Simulation summary

At the DFT (PBEsol) level, CsCl-type CaHg (Pm-3m) shows a V/N of 26 Å³ per atom.

According to GFN1-xTB (tight binding), AsB$_6$N$_5$ (No. 157) has a V/N of 7 Å³ per atom.

At the DFT-LDA level, LaLu$_2$O$_6$Y (No. 6) shows a V/N of 13 Å³ per atom.

At the MACE-MPA-0 (machine-learned potential) level, Ni4FePt3 (I4/mmm) shows a V/N of 13 Å³ per atom.

According to r2SCAN meta-GGA, AlInO3 (P63/mmc) has a V/N of 11 Å³ per atom.

According to r²SCAN+D4, SSb$_2$SeTe (No. 160) has a V/N of 28 Å³ per atom.

According to DFT (PBEsol), Y2GaN3 (R3) has a V/N of 15 Å³ per atom.

At the PET-OMat-S (machine-learned potential) level, ordered FeNiAs$_{0.5}$P$_{0.5}$ (No. 166) shows a V/N of 13 Å³ per atom.

According to GFN1-xTB (tight binding), GeN$_4$Si$_2$ (No. 122) has a V/N of 11 Å³ per atom.

At the r2SCAN meta-GGA level, SnGe (P3m1) shows a V/N of 29 Å³ per atom.

At the SevenNet-0 (machine-learned potential) level, CoFe (No. 65) (remark: doubtful: it relaxed to a cell whose proportions differ from the given one's by over 8%) shows a V/N of 11 Å³ per atom. Measurements on CoFe (Pm-3m) find a volume of 11.66 Å³/atom (diffraction).

At the SevenNet-0+D3(BJ) (machine-learned potential) level, BPS$_4$ (No. 82) shows a V/N of 18 Å³ per atom. In the lab, BPS4 (I222) shows a volume of 22.15 Å³/atom (diffraction).